Simulation summary

* LaGaN2 (P3121), -1.2% uniaxial strain along [0001]: HSE06 hybrid DFT calculated bandgap 3.87 eV
* TaRu2In (Fm-3m), +2.25% shear strain between [110] and [001]: OFR2 calculated bandgap 0.00 eV
* LaTaSbO6 (P312): vdW-DF-C09 calculated bandgap 0.00 eV
* Sc3IrO6 (R-3), +0.5% biaxial strain in the (0001) plane: HSE06 hybrid DFT calculated bandgap 3.86 eV
* LaRuAuGa2 (P4/nmm): HSEsol calculated bandgap 0.00 eV
* BeCd4Se3Te2 (Imm2): HSE06 hybrid DFT calculated bandgap 1.40 eV
* ZrTi3Si3Ge (Pm): vdW-DF3-opt1 calculated bandgap 0.00 eV
* GeSi2 (P6222): HSE06 hybrid DFT calculated bandgap 0.00 eV
* B20 MnGe, spins parallel: AM05 calculated bandgap 0.00 eV; vs experimental value: MnGe (P213): band gap = 0 eV (a metal, no gap)
* CoNiAl2 (P4/mmm): GGA-PBEsol calculated bandgap 0.00 eV
* CuSiP2 (I-42d), -2.4% uniaxial strain along [100]: HSE06 hybrid DFT calculated bandgap 0.00 eV
* CoW (Pm-3m), on the lattice of CoFe: HSE06 hybrid DFT calculated bandgap 0.00 eV
* Nb3SnO6 (P6322): HSE06 hybrid DFT calculated bandgap 0.00 eV
* Rn (P63/mmc): rVV10 calculated bandgap 4.30 eV
* Sr2TiNbO6 (Fm-3m): HLE17 calculated bandgap 0.00 eV
* alpha-BaCu2Se2, +3% biaxial strain in the (001) plane: HSE06 hybrid DFT calculated bandgap 1.72 eV; vs experimental value: unstrained BaCu2Se2 (Pnma): band gap = 1.8 eV (powder, 295 K, diffuse reflectance)
* Fe2ZnAl (I4/mmm), spins alternating (110) planes: BEEF-vdW calculated bandgap 0.00 eV
* ErZrBi (P4/nmm), at 6 GPa: r2SCAN meta-GGA calculated bandgap 0.00 eV
* MgHg2Hf3Ti3Ag3 (Cmm2), +0.5% uniaxial strain along [010]: HSE06 hybrid DFT calculated bandgap 0.00 eV
* LiCoC4O4 (P-43m), at 4 GPa: HSE06 hybrid DFT calculated bandgap 5.54 eV
* Be2PbS3 (P-3m1): SCAN calculated bandgap 0.00 eV
* Ag2SiTe3 (Imm2), +1.5% uniaxial strain along [100], other dimensions held: HSE06 hybrid DFT calculated bandgap 0.00 eV
* Ruddlesden-Popper Ba2SnO4, +2% uniaxial strain along [110], other dimensions held: r²SCANh calculated bandgap 4.18 eV
* Zr4Co3NiSi4 (I-42m): SCAN+rVV10 calculated bandgap 0.00 eV